First-principles data

r2SCAN+rVV10 run on BaPb5S6 (C2/m) finished: V/N = 27.3 Å³ per atom
r2SCAN+rVV10 run on C3H4N6O2 (P2_1/c) finished: V/N = 9.5 Å³ per atom [experiment: volume = 10.23 Å³/atom (295 K, diffraction)]
DFT (r2SCAN) run on Ti4Fe5Zn (P4/mmm) finished: V/N = 13.5 Å³ per atom
DFT (r2SCAN) run on AuGeSi (Pmm2) finished: V/N = 22.6 Å³ per atom
r2SCAN+U run on Ni3O2(BO3) (P2/m) finished: V/N = 9.1 Å³ per atom
DFT (r2SCAN) run on Ca2CuRh3O8 (Cm) finished: V/N = 12.7 Å³ per atom
DFT (r2SCAN) run on sodium trihydroxozincate (P4_2bc) finished: V/N = 9.5 Å³ per atom
DFT (r2SCAN) run on La8Co4In (C2/m) finished: V/N = 27.8 Å³ per atom
r2SCAN+rVV10 run on Cs2RbHgCl5 (Cmc2_1) finished: V/N = 33.5 Å³ per atom
r2SCAN+rVV10 run on Na2ZrBr6 (P-31m) finished: V/N = 30.3 Å³ per atom
DFT (r2SCAN) run on NiIn10S10 (Pbam) finished: V/N = 23.8 Å³ per atom
DFT (r2SCAN) run on Zr6CoZn (I4/mmm) finished: V/N = 20.4 Å³ per atom